Computed values

1. tetragonal Zn₂SnTe₄ [#82]: r2SCAN+D3(BJ) hole effective mass mh* harmonically averaged over directions 0.217 mₑ
2. monoclinic ScClI₂ [#12]: vdW-DF3-opt1 hole effective mass mh* harmonically averaged over directions 0.754 mₑ
3. rhombohedral LaBr₂I [#166]: r2SCAN hole effective mass mh* harmonically averaged over directions 1.325 mₑ
4. hexagonal BaInBO₃F₂ [#176]: HSE06 (remark: doubtful) hole effective mass mh* harmonically averaged over directions 2.780 mₑ
5. Zn2CdAl3Bi3Te3 [Cm]: r2SCAN hole effective mass mh* harmonically averaged over directions 0.092 mₑ, maximum zone-centre vibrational frequency of the computational cell 299.6 cm⁻¹, CdAlBiTe–ZnAlBiTe mixing energy (R3m endmembers as reference) -1.301 meV per atom
6. rhombohedral Rb₄HgSb₂ [#166]: r2SCAN (remark: doubtful) hole effective mass mh* harmonically averaged over directions 1.993 mₑ
7. Ba2Ca3Bi2O2 [P-4m2]: HISS+SOC hole effective mass mh* harmonically averaged over directions 0.162 mₑ, maximum zone-centre vibrational frequency of the computational cell 441.0 cm⁻¹
8. monoclinic BeZnSi₂Sb₂P₂ [#5]: AK13 hole effective mass mh* harmonically averaged over directions 0.251 mₑ
9. orthorhombic BaSr₃O₈ [#71]: r2SCAN hole effective mass mh* harmonically averaged over directions 2.571 mₑ, maximum zone-centre vibrational frequency of the computational cell 936.5 cm⁻¹
10. monoclinic Cs₂NaTaTe₂Se₂ [#5]: r2SCAN hole effective mass mh* harmonically averaged over directions 1.014 mₑ, maximum zone-centre vibrational frequency of the computational cell 278.5 cm⁻¹, Cs₂NaTaSe₄–Cs₂NaTaTe₄ mixing energy (I-42m endmembers as reference) -0.961 meV per atom
11. CaBeSe2 [I-42d]: PBEsol hole effective mass mh* harmonically averaged over directions 0.397 mₑ
12. monoclinic Cs₂SrZn₂Se₂S₂ [#12]: r2SCAN hole effective mass mh* harmonically averaged over directions 0.792 mₑ, maximum zone-centre vibrational frequency of the computational cell 314.2 cm⁻¹, Cs₂SrZn₂Se₄–Cs₂SrZn₂S₄ mixing energy (C2/m endmembers as reference) -6.813 meV per atom
13. YBiO2Se [Cmcm]: revTPSS hole effective mass mh* harmonically averaged over directions 0.593 mₑ
14. Cu2InAlTe4 [I-4]: r2SCAN hole effective mass mh* harmonically averaged over directions 0.227 mₑ
15. LuInW2O8 [P-3m1]: r2SCAN (remark: doubtful) hole effective mass mh* harmonically averaged over directions 2.015 mₑ
16. tetragonal cadmium thiogallate [#111]: HSE03 (remark: doubtful) hole effective mass mh* harmonically averaged over directions 0.874 mₑ; vs expt.: CdGa2S4 (I-4): hole mass 0.59 m_e (single crystal, 10 K, analysis of measured exciton spectra)
17. Na4GaICl4 [C2/m]: PBEsol (remark: doubtful: two programs disagree under PBEsol) hole effective mass mh* harmonically averaged over directions 0.999 mₑ
18. orthorhombic CaCd₂ZnO₄ [#74]: PBEsol (remark: doubtful) hole effective mass mh* harmonically averaged over directions 0.803 mₑ
19. rhombohedral Pb₃SiO₆ [#148]: TPSS (remark: doubtful) hole effective mass mh* harmonically averaged over directions 0.957 mₑ
20. Sn2Pb2STe2Se [Pm]: rVV10 hole effective mass mh* harmonically averaged over directions 0.445 mₑ
21. RbMg4Sb3 [P4/mmm]: r2SCAN hole effective mass mh* harmonically averaged over directions 0.563 mₑ
22. orthorhombic Cd₃ZnTe₄ [#25]: PBEsol hole effective mass mh* harmonically averaged over directions 0.158 mₑ, arithmetic mean of the Voigt and Reuss shear moduli 16.00 GPa, Hill Young's modulus EH 42.73 GPa, maximum zone-centre vibrational frequency of the computational cell 173.4 cm⁻¹, polycrystalline Poisson's ratio ν (Hill average) 0.335, isotropic aggregate VP 3.326 km/s
23. tetragonal KCuC₂ [#123]: SCAN hole effective mass mh* harmonically averaged over directions 1.014 mₑ
24. tetragonal Ti₂N₂O [#139]: TASK (remark: doubtful) hole effective mass mh* harmonically averaged over directions 0.515 mₑ
25. NaGaSTe [Cc]: PBEsol hole effective mass mh* harmonically averaged over directions 0.513 mₑ, arithmetic mean of the Voigt and Reuss shear moduli 10.48 GPa, Hill Young's modulus EH 27.91 GPa, polycrystalline Poisson's ratio ν (Hill average) 0.332, isotropic aggregate VP 3.290 km/s
26. tetragonal Cs₂SeI₄ [#139]: HISS (remark: doubtful) hole effective mass mh* harmonically averaged over directions 4.495 mₑ
27. orthorhombic zinc metavanadate [#38]: r2SCAN (remark: doubtful) hole effective mass mh* harmonically averaged over directions 1.727 mₑ
28. monoclinic BaSnBiTaO₆ [#8]: PBEsol (remark: doubtful) hole effective mass mh* harmonically averaged over directions 1.466 mₑ
29. tetragonal Be₂CdHgTe₄ [#82]: PBEsol hole effective mass mh* harmonically averaged over directions 0.291 mₑ, arithmetic mean of the Voigt and Reuss shear moduli 24.20 GPa, Hill Young's modulus EH 62.54 GPa, elastic stiffness constant C11 74.18 GPa, elastic stiffness constant C12 40.50 GPa
30. monoclinic Cd₂HgZnTe₄ [#6]: HISS hole effective mass mh* harmonically averaged over directions 0.254 mₑ, Cd₃ZnTe₄–Hg₃ZnTe₄ mixing energy (Pm endmembers as reference) 1.302 meV per atom
31. orthorhombic gallium vanadate [#63]: PBEsol hole effective mass mh* harmonically averaged over directions 1.758 mₑ, arithmetic mean of the Voigt and Reuss shear moduli 57.87 GPa, Hill Young's modulus EH 146.2 GPa, maximum zone-centre vibrational frequency of the computational cell 950.9 cm⁻¹, polycrystalline Poisson's ratio ν (Hill average) 0.263, isotropic aggregate VP 6.372 km/s
32. Cs2AcLaS3O [Pm]: SCAN+rVV10 (remark: doubtful) hole effective mass mh* harmonically averaged over directions 1.109 mₑ